Simulation summary

Compound, Space group, System, experimental value, Method, Remark, Result
tetragonal HfNbO₄ (hafnium niobium oxide), #115, 15 GPa, -, r2SCAN, -, computed band gap 0.00 eV
hexagonal SiO₂, #180, (0001)-plane biaxial strain: +1.5%, "unstrained SiO2 (P42/mnm): optical gap 8.75 eV (single crystal, 290 K, optical absorption threshold)", r²SCAN+rVV10, -, computed smallest direct gap 6.331 eV
delta′-NbN, P63/mmc, started as P63/mmc, "NbN (hexagonal epsilon-NbN, P63/mmc): bulk modulus 360 GPa (powder, synchrotron XRD in diamond-anvil cell)", r2SCAN, -, bulk modulus 334 GPa
tetragonal KNa₂AuO₂ (potassium sodium gold oxide), #107, -, -, PBEsol, doubtful, hole mass (harmonic mean over directions) 2.040 m_e